First-principles data

According to PBEsol, LaAu2Ge2 (space group I4/mmm) has an atomic volume of 20.4 A^3/atom.

According to r2SCAN, Nb3In (space group Pm-3n) (-0.5% biaxial strain in the (110) plane) has an atomic volume of 18.7 A^3/atom. Experiment gives unstrained Nb3In (Pm-3n) a volume of 18.64 Å³/atom (diffraction).

According to PET-OMat-S (machine-learned potential), beta-elemental tin (-3.6% uniaxial strain parallel to [100]) has an atomic volume of 28.2 A^3/atom. Measurements on unstrained Sn (I41/amd) find a volume of 27.05 Å³/atom (diffraction).

According to optB86b-vdW, HfTa2Nb3N6 (space group No. 187) has an atomic volume of 10.9 A^3/atom.